First-principles data

formula & symmetry & case & experimental value & theory & remark & result \\
\hline
beta-cadmium tellurite & - & - & volume 14.95 Å³/atom (293 K, diffraction) & DFT-LDA & - & average volume per atom 14.0 Å³/atom \\
Ba$_2$YbTaO$_6$ & No. 225 & - & - & r²SCANh & - & Yb spin moment 0.98 μ_B \\
Cs2Hg6S7 & P42nm & - & volume 27.62 Å³/atom (215 K, diffraction) & DFT (PBE) & - & average volume per atom 29.2 Å³/atom \\
Au2HfAl & Fm-3m & - & a = 6.55 Å (Cu2AlMn type, from two-phase alloy of this nominal composition, X-ray powder diffraction) & LAK & - & length of lattice vector a 6.641 angstrom \\
B1 sodium fluoride & - & - & a = 4.62 Å (298 K, x-ray diffraction) & r²SCAN+D3 & - & length of lattice vector a 4.562 angstrom \\
pyrochlore ytterbium titanate & - & - & - & B3LYP & - & heat of formation -3.45 eV/atom \\
molybdenum borocarbide & No. 63 & - & - & rev-vdW-DF2 & - & elastic constant C$_{33}$ 568 GPa; elastic constant C$_{44}$ 171 GPa; elastic constant C$_{66}$ 178 GPa \\
green phase BaSm$_2$CuO$_5$ & - & - & - & r²SCAN0 & 4f levels left out & computed energy gap 5.19 eV \\
CTGS & No. 150 & - & a = 8.098, c = 4.977 Å (single crystal, 100 K, single-crystal X-ray diffraction) & PBE0 & - & length of lattice vector a 8.129 angstrom; lattice constant c 4.980 angstrom \\
δ-NaAsSe$_2$ & - & - & NaAsSe2 (gamma, monoclinic Pc): band gap 1.87 eV (powder, 300 K, diffuse reflectance) & PBE0 & - & computed smallest direct gap 2.49 eV \\
NZP-type RbTi$_2$(PO$_4$)$_3$ & - & - & - & HSEsol & - & computed smallest direct gap 4.58 eV \\
rubidium chlorate & No. 160 & - & a = 6.09, c = 8.13 Å (G0_7 type) & optB88-vdW & - & length of lattice vector a 6.044 angstrom; lattice constant c 8.051 angstrom \\
zircon-type lutetium orthovanadate & - & - & - & revPBE & the highest of several in any direction & ω$_{LO}$(Γ) 916 1/cm \\
magnesium oxide & - & - & zone-centre LO phonon 718 cm⁻¹ (cubic, 298 K) & r2SCAN meta-GGA & - & highest zone-center phonon frequency with LO-TO splitting 719 1/cm; ω$_{LO}$(Γ) 719 1/cm \\
A15 Ti$_3$Ir & No. 223 & - & - & rev-vdW-DF2 & - & heat of formation -0.58 eV/atom \\
titanium dibromide & No. 164 & - & - & revPBE & - & average volume per atom 36.1 Å³/atom \\
sodium chlorate & No. 198 & on the r2SCAN+rVV10 structure & electronic permittivity 2.26 (square of refractive index, labelled sodium D line) & r2SCAN meta-GGA & - & ε$_{inf}$ 2.36 \\
orthoferrite ytterbium ferrite & - & - & saturation moment per atom 0.009 μB (orthoferrite, in a saturating field, weak ferromagnetic moment of canted antiferromagnet) & r2SCAN meta-GGA & in its own antiferromagnetic order & total magnetic moment per atom 0.00 μB per atom \\
inverse spinel nickel ferrite & No. 74 & - & - & LAK & - & length of lattice vector a 5.950 angstrom; cell length b 5.945 angstrom; lattice constant c 8.369 angstrom \\
rock-salt strontium oxide & No. 225 & - & formation enthalpy -592 kJ/mol (298 K, Kubaschewski thermochemical tables) & revPBE & - & heat of formation -2.56 eV/atom \\
cesium manganese bromide & No. 194 & - & - & SCAN & - & K$_0$ 16 GPa \\
skutterudite Fe$_4$CeP$_{12}$ & - & - & band gap 0.13 eV (filled skutterudite, single crystal, fit to activated behaviour) & r²SCAN+rVV10 & - & computed energy gap 0.57 eV \\
magnesium plumbide & No. 225 & - & bulk modulus 38.6 GPa & r²SCAN+rVV10 & - & K$_0$ 43 GPa \\
iridium triarsenide & No. 204 & - & a = 8.467 Å (skutterudite, 298 K) & MS2 & - & length of lattice vector a 8.444 angstrom \\
alpha-ThSi2-type lanthanum disilicide & No. 141 & - & formation enthalpy -183 kJ/mol, or -0.633 eV/atom (298 K) & r2SCAN meta-GGA & - & heat of formation -0.70 eV/atom \\
PbCl2-type barium iodide & - & - & volume 42.18 Å³/atom (diffraction) & vdW-DF-cx & - & average volume per atom 40.5 Å³/atom \\
chalcopyrite silver aluminum sulfide & - & - & a = 5.707, c = 10.28 Å (chalcopyrite, 298 K) & DFT (PBEsol) & - & length of lattice vector a 5.629 angstrom; lattice constant c 10.454 angstrom \\
Ta$_4$AlC$_3$ MAX phase & - & - & highest zone-centre phonon 685 cm⁻¹ (α, highest Raman-active mode, E1g, Raman spectroscopy) & revTPSS & without LO-TO splitting & maximum zone-center phonon frequency (no LO-TO splitting) 691 1/cm \\
NaCl-type barium selenide & - & - & refractive index 2.268 (cubic, at 589 nm, 298 K) & DFT (PBE) & of the electrons alone, at long wavelengths & optical index n 2.29; birefringence magnitude 0.000 \\
monoclinic gallium(III) sulfide & - & - & highest zone-centre phonon 411 cm⁻¹ (powder, infrared spectroscopy) & OFR2 & without LO-TO splitting & maximum zone-center phonon frequency (no LO-TO splitting) 396 1/cm \\
tungsten ditelluride & No. 31 & - & a = 3.496, b = 6.282, c = 14.073 Å (orthorhombic Td, earlier experimental lattice parameter, on the paper's own axes) & AM05 & it relaxed far from the starting structure & length of lattice vector a 3.431 angstrom; cell length b 6.247 angstrom; lattice constant c 22.837 angstrom \\
fluorite-type mercuric fluoride & - & - & volume 14.17 Å³/atom (diffraction) & vdW-DF3-opt2 & - & average volume per atom 14.5 Å³/atom \\